At the r²SCAN level, AlKO₂ (Pna2₁, orthorhombic) shows a lowest zone-center optical phonon frequency (negative if imaginary) of 65.18 1/cm.

At the LDA level, TiBaO₃ (P2₁/m, monoclinic) (remark: doubtful: it includes the strain energy of another functional's geometry) shows an E_f of -3.37 eV per atom. In the lab, TiBaO3 (tetragonal, P4mm) shows a formation enthalpy of -1641 kJ/mol.

According to LDA, Ga₂MnSe₄ (I-4, tetragonal) has a max. atomic spin moment m_s of 4.546 μB. Experiment gives it an ordered moment of 4.8 μB (for Mn, neutron powder diffraction at 4.2 and 3 K).

At the r²SCAN level, RuNi₃Nb₈ (C2/m, monoclinic) (under biaxial strain of -3% in the (001) plane) shows a lowest zone-center optical phonon frequency (negative if imaginary) of 81.59 1/cm.

At the r²SCAN level, Tl₂CuAgS₄ (I-4, tetragonal) shows a volume of 23.9 Å^3/atom.

According to r²SCAN, CdCaBaAs₂ (Cmc2₁, orthorhombic) (using the BaCaCdSb₂ cell parameters) has an average nearest-neighbor distance of 3.005 Å and an average distance from the As site to the atoms in its nearest-neighbour shell of 3.165 Å.

At the r²SCAN level, AuPd (Pmma, orthorhombic) shows a density of states within about 0.2 eV of the Fermi energy of 0.630 states/eV per atom, an avg. Fermi velocity v_F of 4.285 10⁵ m/s, a VRH shear modulus G of 42.26 GPa, a Young's modulus (Voigt–Reuss–Hill average) of 117.0 GPa, a Poisson's ratio from the Hill-averaged bulk and shear moduli of 0.384 and a polycrystalline longitudinal sound velocity of 3.809 km/s.

According to LAK, PbSiCSn (P3m1, trigonal) has a density of states within about 0.2 eV of the Fermi energy of 0.306 states/eV per atom and an avg. Fermi velocity v_F of 7.938 10⁵ m/s.

According to HSE06, FeB-type TiSi (Pnma) (+1.6% biaxial strain in the (100) plane, other dimensions held) has a calculated energy band gap of 0.00 eV. As measured, unstrained TiSi (Pnma) has a band gap of 0 eV (metallic, no gap).

According to PET-MAD-S 1.6 (machine-learned potential), Al₃InSc₂N₆ (P3m1, trigonal) has an E_f of -1.38 eV per atom.

At the PET-OMAD-S (machine-learned potential) level, InAl2P2As (Imm2) shows an incompressibility of 71 GPa.

According to r²SCAN+D4, CaBa₂B₂O₆ (C2/m, monoclinic) has a volume of 13.7 Å^3/atom. Measurements on CaBa2B2O6 (C2/m) find a volume of 13.76 Å³/atom (diffraction).

According to HSE12s+SOC, AlPd₂La (Pmmn, orthorhombic) (using the SrPd₂Al cell parameters) (remark: doubtful) has a density of states within about 0.2 eV of the Fermi energy of 0.511 states/eV per atom.

At the HSE06 level, TiNi2Al (P4/mmm) shows a density of states within about 0.2 eV of the Fermi energy of 0.558 states/eV per atom and an avg. Fermi velocity v_F of 4.620 10⁵ m/s.

According to r²SCAN+rVV10, GaNiZr₄ (I422, tetragonal) has a volume of 19.1 Å^3/atom.

According to HSE03, Ba3Ca (I4/mmm) (on the lattice of Ba3Sr) has a calculated energy band gap of 0.00 eV.